First-principles data

- Si2CGe [R3m], (11-20) surface, 5.3 Å film: DFT-PBE density of states within about 0.2 eV of the Fermi energy 0.488 states/eV per atom
- Sc3AlN4 [I4/mmm], point defect Sc(Al)^{0}, 32-atom supercell: DFT-PBE mean outward NN displacement Δr around the defect 0.062 Å, maximum displacement of a host atom from its unrelaxed position 0.093 Å
- Ga2TeSe [P3m1], ultrathin sheet, number of layers: 2: DFT (LDA) (remark: doubtful) E_vac − E_VBM 5.03 eV
- In3AlAs4 (010) surface [Cm], 6.3 Å thick: HSE06@PBE E_vac − E_VBM 5.35 eV
- PdNi4 (10-11) surface [R-3m], 6.6 Å thick: DFT-PBEsol specific surface energy 2.32 J m⁻²
- BN, point defect Al(B) in a sheet, 1-in-16 replacement: DFT (LDA) (remark: doubtful) E_vac − E_VBM 6.14 eV
- monoclinic CoGe: DFT (r2SCAN) average volume per atom 13.0 A^3/atom
- T-phase AgNbO3: DFT (LDA) average volume per atom 11.7 A^3/atom [measured: AgNbO3 (Pbcm): volume = 12.15 Å³/atom (292 K, diffraction)]
- SrPtGe3 [I4mm], neutral Pt vacancy, 25-atom cell, from the pure elements: MACE-MPA-0 (machine-learned potential) energy of formation 2.30 eV
- WSSe [Cm], ultrathin sheet, number of layers: 3: MACE-MPA-0+D3(BJ) (machine-learned potential) energy of cleavage 0.52 J m⁻²
- CoIrNi6Ge4Si4 [Pm]: PET-OMat-S (machine-learned potential) bulk modulus B0 157 GPa
- MgZn4O5 [R3m]: SevenNet-l3i5 (machine-learned potential) E_f -1.67 eV atom⁻¹